Computed values

Formula	Symmetry	Case	Functional	Remark	Result	observed
HfZrTi2O8	C2/m	-1% biaxial strain in the (100) plane	DFT-PBEsol	doubtful	electron effective mass 0.89 m_e	-
BN	Fmm2	uniaxial [010] strain of +2%	GFN1-xTB (tight binding)	-	cell volume per atom 9.5 Å^3/atom	unstrained BN (F-43m): volume = 5.91 Å³/atom (diffraction)
Pt	Fm-3m	-	RPBE	-	bulk modulus 232 GPa	bulk modulus = 288.4 GPa (extrapolated to 0 K)
GaLaSrO4	I4mm	uniaxial [110] strain of +2%	PBE0@PBE	-	calculated bandgap energy 6.02 eV	-